First-principles data

Ge2 Nb1 Si2 Ti1 (C2, monoclinic) (uniaxial strain ∥ [010]: -2.4%) was studied in r²SCAN, where its lattice constant a equals 4.909 Å, its lattice constant b equals 8.309 Å, its lattice constant c equals 5.009 Å, its density equals 6.375 g/cm³, its mean distance to the nearest neighbour equals 2.586 Å and its shortest distance from Ti to its first shell of neighbours equals 2.608 Å.

La3 Lu1 O9 Sc2 (P3m1, trigonal) was studied in HSE06, where its lattice constant a equals 3.714 Å, its lattice constant c equals 17.59 Å, its density equals 6.524 g/cm³, its mean distance to the nearest neighbour equals 2.253 Å, its shortest distance from Sc to its first shell of neighbours equals 2.004 Å and its longest distance from Sc to its first shell of neighbours equals 2.493 Å.

Within r2SCAN+rVV10, Pb5SnS5Te (P3m1) (-1.5% biaxial strain in the (0001) plane) is found to have a lattice constant a of 4.073 Å, a lattice constant c of 23.24 Å, a density of 7.174 g/cm³, a mean distance to the nearest neighbour of 2.849 Å, a shortest distance from Sn to its first shell of neighbours of 2.992 Å and a longest distance from Sn to its first shell of neighbours of 3.180 Å.

Within HSE06+D3, C6H7FO3 (P1) (at 1 GPa) is found to have a lattice constant a of 5.049 Å, a lattice constant b of 5.137 Å, a lattice constant c of 5.954 Å, a density of 1.823 g/cm³, a mean distance to the nearest neighbour of 1.163 Å and a shortest distance from C to its first shell of neighbours of 1.084 Å. Experiment gives C6H7FO3 (P1) a = 5.172, b = 5.281, c = 6.082 Å (150 K, X-ray diffraction, on the paper's own axes).

Within PBEsol, Co1 Cr2 Rh4 V1 (I4/mmm, tetragonal) (at 3 GPa) (remark: doubtful) is found to have a lattice constant a of 5.259 Å, a lattice constant c of 7.173 Å, a density of 10.47 g/cm³, a mean distance to the nearest neighbour of 2.583 Å, a shortest distance from Rh to its first shell of neighbours of 2.583 Å and a longest distance from Rh to its first shell of neighbours of 2.630 Å.

Within r²SCAN, ordered Hg0.4Mg0.6S0.8Se0.2 (R3m, rhombohedral) is found to have a lattice constant a of 4.122 Å, a lattice constant c of 50.31 Å, a density of 4.584 g/cm³, a mean distance to the nearest neighbour of 2.487 Å, a shortest distance from Mg to its first shell of neighbours of 2.441 Å and a longest distance from Mg to its first shell of neighbours of 2.537 Å.

C4 N1 Ti4 W1 (R-3m, rhombohedral) was studied in r²SCAN, where its lattice constant a equals 3.047 Å, its lattice constant c equals 37.42 Å, its density equals 7.243 g/cm³ and its mean distance to the nearest neighbour equals 2.151 Å.

Within r²SCAN, Au2 La1 Pt1 (C2/c, monoclinic) (uniaxial strain ∥ [100]: +2.4%) is found to have a lattice constant a of 5.472 Å, a lattice constant b of 13.69 Å, a lattice constant c of 5.313 Å, a density of 13.87 g/cm³, a mean distance to the nearest neighbour of 2.810 Å and a shortest distance from Pt to its first shell of neighbours of 2.746 Å.

Within r²SCAN, Na1 S8 (Cm, monoclinic) (at 1.5 GPa) is found to have a lattice constant a of 9.254 Å, a lattice constant b of 8.733 Å, a lattice constant c of 6.698 Å, a density of 2.236 g/cm³, a mean distance to the nearest neighbour of 1.993 Å and a mean distance from the Na site to its 7 nearest neighbours of 2.863 Å.

Ir4 Ni1 Rh5 (P4/mmm, tetragonal) was studied in r²SCAN, where its lattice constant a equals 2.701 Å, its lattice constant c equals 18.73 Å, its density equals 16.30 g/cm³ and its mean distance to the nearest neighbour equals 2.658 Å.

S1 Ta1 Te3 Zr1 (P3m1, trigonal) (under biaxial strain of +3% in the (0001) plane) was studied in r2SCAN+D3(BJ), where its lattice constant a equals 3.845 Å, its lattice constant c equals 13.00 Å, its density equals 6.856 g/cm³, its mean distance to the nearest neighbour equals 2.761 Å, its shortest distance from Te to its first shell of neighbours equals 2.843 Å and its longest distance from Te to its first shell of neighbours equals 2.881 Å.

Within r2SCAN+D3(BJ), TiSnS2Se2 (Cm) is found to have a lattice constant a of 13.53 Å, a lattice constant b of 3.596 Å, a lattice constant c of 6.403 Å, a density of 4.676 g/cm³, a mean distance to the nearest neighbour of 2.512 Å and a β of the conventional cell of 117.6 °.

Within r²SCAN, C2 Se1 Sn1 Zr4 (P-6m2, hexagonal) is found to have a lattice constant a of 3.430 Å, a lattice constant c of 13.61 Å, a density of 7.027 g/cm³, a mean distance to the nearest neighbour of 2.483 Å, a shortest distance from Zr to its first shell of neighbours of 2.327 Å and a longest distance from Zr to its first shell of neighbours of 2.328 Å.

Within PBEsol, beta-BeO (under biaxial strain of +0.5% in the (001) plane) is found to have a lattice constant a of 4.637 Å, a lattice constant c of 2.684 Å, a density of 2.879 g/cm³, a mean distance to the nearest neighbour of 1.620 Å, a shortest distance from Be to its first shell of neighbours of 1.620 Å and a longest distance from Be to its first shell of neighbours of 1.678 Å. When unstrained BeO (P42/mnm) is measured, a = 4.75, c = 2.47 Å (diffraction). When unstrained BeO (beta, tetragonal, P42/mnm) is measured, the density is 2.69 g/cm³.

Within HSE06, InTlF6 (R-3) is found to have a lattice constant a of 5.570 Å, a lattice constant c of 14.81 Å, a density of 5.423 g/cm³ and a mean distance to the nearest neighbour of 2.093 Å.

B2 C1 Ni2 U1 (I4/mmm, tetragonal) was studied in PBEsol, where its lattice constant a equals 3.447 Å, its lattice constant c equals 10.47 Å, its density equals 10.39 g/cm³ and its mean distance to the nearest neighbour equals 1.843 Å.